PBEsol gives BaMg2Si2O7 [C2/c] (+4.5% biaxial strain in the (001) plane, other dimensions held) a computed direct band gap of 4.223 eV.
OFR2 gives K2PdS2 [Immm] a computed direct band gap of 1.677 eV.
HSE06 predicts that B7N2P2As3 [Cm] has a computed direct band gap of 1.817 eV and a hole eff. mass (directional harmonic avg.) of 0.294 m_0.
HSE06+D3(BJ) predicts that Ga7AlTe2Se6 [P3m1] has a computed direct band gap of 1.610 eV.
QSGW gives Föppl-structure LiO (-1.5% biaxial strain in the (10-10) plane) a computed direct band gap of 7.566 eV. As measured, unstrained LiO (P63/mmc) has an optical gap of 3.0 eV (powder, 295 K, UV/Vis diffuse reflectance).
HSE06 predicts that YWN3 [Pmc21] has a computed direct band gap of 2.848 eV and an optical transition energy (median) of 6.147 eV.
LDA gives C20H14N2O8 [P-1] (at 4 GPa) a computed direct band gap of 1.496 eV.
SCAN predicts that Ba2Lu2O5 [C2/m] has a computed direct band gap of 3.702 eV.